First-principles data

## CaCu2Al3 intermetallic (P6/mmm)
GAM results
volume: 17 A^3/atom

## AgSb2Sn (P4mm)
PBEsol results
volume: 24 A^3/atom

## Sc3Zn2Ge (P-3m1)
HSE06 results
volume: 19 A^3/atom

## lead cadmium tin sulfide Pb2CdSn2S5 (R-3m)
HISS results
volume: 24 A^3/atom

## PbSnSSe (R3m), under uniaxial strain of +1.6% in the [1-100] direction
vdW-DF2 results
volume: 31 A^3/atom

## TiRhIr2Al8 intermetallic (P4/mmm)
PET-OMat-S (machine-learned potential) results
volume: 18 A^3/atom

## yttrium zirconium oxide YZrO2 (P4/mmm)
LDA results
volume: 12 A^3/atom

## oxygen (Cmme)
LDA results
volume: 11 A^3/atom

## W7Ag intermetallic (C2/m)
EAM (force field) results
volume: 16 A^3/atom

## barium magnesium oxide Ba3MgO (Pm-3m)
PET-OMAD-S (machine-learned potential) results
volume: 33 A^3/atom

## HfSc2Au intermetallic (P4/mmm)
PET-OMat-S (machine-learned potential) results
volume: 21 A^3/atom

## LaVO4 (I41/a), started as I41/a
PET-OMAD-S (machine-learned potential) results
volume: 14 A^3/atom
expt.: LaVO4 (P21/c): volume 13.90 Å³/atom (293 K, diffraction)

## barium lanthanum copper germanide BaLaCu2Ge2 (P-3m1)
r2SCAN results
volume: 24 A^3/atom

## platinum (Im-3m)
GFN1-xTB (tight binding) results
volume: 17 A^3/atom
expt.: Pt (Fm-3m): volume 15.08 Å³/atom (diffraction)

## Ga2Al2N3P (Cmm2)
HSE06 results
volume: 13 A^3/atom

## Pb5Si2C (Cmm2)
HSEsol results
volume: 26 A^3/atom

## LiLuSTe (P3m1)
LDA+SOC results
volume: 24 A^3/atom

## cubic strontium hafnate (Pm-3m), at p = 10 GPa
HSE06 results
volume: 13 A^3/atom

## cesium zinc arsenide Cs4ZnAs2 (R-3m)
r2SCANh results
volume: 46 A^3/atom

## KRbCdSnCl6 (R3)
r2SCAN+rVV10 results
volume: 29 A^3/atom

## MgCdSc8Zr2 (I4/mmm)
r2SCAN results
volume: 24 A^3/atom

## CuGaGe (F-43m)
r2SCAN+rVV10 results
volume: 16 A^3/atom

## InGa3P3As (Amm2), under uniaxial strain of +1% in the [001] direction
r2SCAN results
volume: 22 A^3/atom

## Be2SnGeAs4 (I-4), (001) biaxial strain, ε = -1%
HSE06 results
volume: 21 A^3/atom

## Ta4Mo intermetallic (R-3m)
PBEsol results
volume: 17 A^3/atom

## Ti2Ru3PtAl2 intermetallic (I-4m2)
HSE06 results
volume: 14 A^3/atom

## Ga3AsBi2 (P3m1)
PET-OMat-S (machine-learned potential) results
volume: 30 A^3/atom

## Sc2PdAg intermetallic (P4/mmm)
PET-OMAD-S (machine-learned potential) results
volume: 18 A^3/atom

## CaLaRhPt intermetallic (Amm2)
PET-OMat-S (machine-learned potential) results
volume: 24 A^3/atom

## Pt3Au6Zn2Hg (Cmm2)
HISS results
volume: 17 A^3/atom

## GaAl3N3P (Amm2), at p = 5 GPa
PBEsol results
volume: 12 A^3/atom

## Si7C (Pmm2), under uniaxial strain of -2.4% in the [100] direction
HSE06 results
volume: 17 A^3/atom